First-principles data

With vdW-DF3-opt2, we obtain for h-YMO (space group P63cm) a μ_spin(Mn) of 3.03 μ_B. As measured, it has an ordered moment of 3.3 μB (for Mn, 10 K, neutron powder diffraction).

With r2SCAN+D4, we obtain for fergusonite LaNbO4 (space group C2/c) a theoretical minimum direct band gap of 4.40 eV. In experiments on LaNbO4 (C2/c), the optical gap is 4.35 eV (from a fit that allows for excitons, at an unstated temperature, by diffuse reflectance, on a powder).